We ran an independent-particle absorption spectrum (r2SCAN, shifted to HSE06's gap) on triclinic Sr2ZrTiB4O12 (space group P-1, no. 2) (gap: HSE06, wavelength: 589, thickness: 500) and found that its theoretical absorption onset offset E_onset − Eg is 0.06 eV, its index of refraction at 589 nm is 1.84 and its Δn at 589 nm is 0.100. We ran r2SCAN, at 300 K with vibrations on tetragonal Al2NiMn (space group I4/mmm, no. 139) and found that its mean atomic volume at T = 300 K (r²SCAN, lattice vibrations included) is 12.97 A^3/atom. We ran the Boltzmann equation for a metal (on r2SCAN's electron-phonon coupling, with PBEsol's spin-orbit correction) on YTh3C2As2 (space group R-3m) (spin-orbit: if heavy) and found that its ρph(300 K) from r2SCAN with any SOC correction is 116.84 micro-ohm cm, its phonon-limited resistivity at 300 K along the most conductive direction (r2SCAN, with any spin-orbit correction) is 83.87 micro-ohm cm, its resistivity along the most resistive direction divided by that along the least resistive (r²SCAN, any spin-orbit correction included) is 6.51, its electronic mean free path ℓ at T = 300 K from r²SCAN, with any spin–orbit coupling correction included is 3.3 nm, its Drude relaxation time at 300 K (r2SCAN, with any spin-orbit correction) is 6.4 fs and its ρ(300 K) for 8 nm × 8 nm wire (r2SCAN, SOC-corrected where applicable) is 108.5 micro-ohm cm. We ran phonons at Γ and the response to a field (r2SCAN+rVV10) on tetragonal SnZnHgTe4 (space group P-42_1m, no. 113) (temperature: 600, bands: hse06, carriers: electrons, doping: 19) and found that its εs (AMSET input) is 14.7 and its effective polar optical phonon energy is 12 meV. When orthorhombic Sc4NiN4H (space group Immm, no. 71) is calculated with r2SCAN meta-GGA, the average volume per atom is 11 A^3/atom. When orthorhombic SnHfS3 (space group Cmc2_1, no. 36) is calculated with r2SCAN+rVV10, the average volume per atom is 23 A^3/atom. Experimentally, SnHfS3 (Pnma) has a volume of 23.42 Å³/atom (diffraction). When rhombohedral TlSbTe2 (space group R-3m, no. 166) is calculated with r2SCAN meta-GGA, the net magnetic moment μ is 0.0 μB per atom. When AuZn2InSb8 (space group P21) is calculated with r2SCAN meta-GGA, the crystal density is 5.98 g cm⁻³, the formation energy with respect to competing phases is 47 meV/atom and the cohesive energy per atom is 2.49 eV/atom. We ran r2SCAN meta-GGA on tetragonal BaNa2O (space group P4/nmm, no. 129) and found that its modulus of rigidity is 11 GPa and its elastic modulus is 27 GPa. When monoclinic AlBN2 (space group P2, no. 3) is calculated with r2SCAN, of the electrons alone, at long wavelengths, the double refraction is 0.194 and the refractive index n is 2.064. We ran r2SCAN+rVV10 on orthorhombic Zr3Se4 (space group Cmmm, no. 65) and found that its net magnetic moment μ is 0.0 μB per atom. We ran r2SCAN meta-GGA on orthorhombic Ga6RhCo (space group Cmmm, no. 65) (spin-orbit: if heavy) and found that its phonon-limited resistivity at 300 K along the most conductive direction (r2SCAN, with any spin-orbit correction) is 118.57 micro-ohm cm, its resistivity along the most resistive direction divided by that along the least resistive (r²SCAN, any spin-orbit correction included) is 1.54, its electrical resistivity due to phonon scattering at 77 K in the Ziman approximation, using r2SCAN with any correction for spin-orbit interaction is 31.49 micro-ohm cm, its relative increase in electron-phonon resistivity with temperature at 300 K in r²SCAN (spin-orbit correction included, if any) is 0.347 % per K, its Drude relaxation time at 300 K (r2SCAN, with any spin-orbit correction) is 5.6 fs and its intraband plasma energy at the r2SCAN level is 2.40 eV. We ran r2SCAN meta-GGA on tetragonal SnRu4TaYGe (space group P4/mmm, no. 123) and found that its E_f is -0.4 eV/atom. When the tetragonal InReTi2Sc2(1 1 0) surface (space group P4/mmm, no. 123) is calculated with DFT (PBEsol), the surface energy per unit area is 1.6 J/m2. We ran r2SCAN meta-GGA on the monoclinic SrGe7N10(1 1 -1) surface (space group Pc, no. 7) (remark: may be polar) and found that its surface energy per unit area is 1.6 J/m2. When the triclinic Ba3TeO6(2 1 0) surface (space group P-1, no. 2) is calculated with r2SCAN meta-GGA, the surface energy per unit area is 0.9 J/m2.